Within r²SCAN, two-layer pseudowollastonite (calcium metasilicate) is found to have a net magnetization of 0.00 μB per atom.

HgWS₂ (P3̄m1) was studied in r2SCAN+rVV10, where its net magnetization equals 0.00 μB per atom.

Within r²SCAN, KCu₄S₃ (P4/mmm) is found to have a net magnetization of 0.00 μB per atom.

Within r2SCAN+rVV10, Ta₂OsIrSnSb (R3m) is found to have a net magnetization of 0.00 μB per atom.

CaSnTe₂ (C2/m) was studied in r2SCAN+rVV10, where its net magnetization equals 0.00 μB per atom.

Within rev-vdW-DF2, Y₃C₁₂As₂ (P3̄m1) is found to have a net magnetization of 0.00 μB per atom.

Ge4SiTe5 (R3m) was studied in r2SCAN+rVV10, where its net magnetization equals 0.00 μB per atom.

Within r2SCAN+U, RhVO₄ (rhodium vanadate) (Cmm2) is found to have a net magnetization of 0.00 μB per atom.

Within r2SCAN+rVV10, Mg2AlAsN4 (I-4) is found to have a net magnetization of 0.00 μB per atom.

(C2H6)(CH4)(HCl)2(PClF2) (P1) was studied in r2SCAN+rVV10, where its net magnetization equals 0.00 μB per atom.

Within r²SCAN, Rh₂Ir (I4₁/amd) is found to have a net magnetization of 0.00 μB per atom.

Mg₄VO₅ (P6₃/mmc) was studied in r2SCAN+U, where its net magnetization equals 0.00 μB per atom.

La₃Bi (Pm3̄m) was studied in r²SCAN, where its net magnetization equals 0.00 μB per atom.

In₂GaN₃ (Cmc2₁) was studied in r2SCAN+rVV10, where its net magnetization equals 0.00 μB per atom.

Within r2SCAN+rVV10, CaMg₂Se₃ (P3̄m1) is found to have a net magnetization of 0.00 μB per atom.

TeSe₂ (P1̄) was studied in r2SCAN+rVV10, where its net magnetization equals 0.00 μB per atom.

Within r²SCAN, Hf₃AlN (Cmcm) is found to have a net magnetization of 0.00 μB per atom.

Within GGA-PBEsol, La₂AlI₃ (P3̄m1) (remark: the magnetic order is undecided) is found to have a net magnetization of 0.17 μB per atom.

Within r²SCAN, TaRe2Al (Fm-3m) is found to have a net magnetization of 0.00 μB per atom.

CuScTe₂ (P3m1) was studied in r2SCAN+rVV10, where its net magnetization equals 0.00 μB per atom.

MnNiAl₂ (I4/mmm) was studied in r²SCAN, where its net magnetization equals 0.00 μB per atom. As measured, Ni0.5Mn0.5Al (alloy, Pm-3m) has a saturation moment per atom of 0.385 μB (4 K, vibrating sample magnetometry).

scheelite-type calcium molybdate was studied in HSE, where its net magnetization equals 0.00 μB per atom.

Within r²SCAN, Ca₂FePdH₆ (P4/mmm) (remark: the magnetic order is undecided) is found to have a net magnetization of 0.07 μB per atom.

ThRu₂Os₂As₁₀P₂ (C2/m) was studied in GGA-PBEsol, where its net magnetization equals 0.00 μB per atom.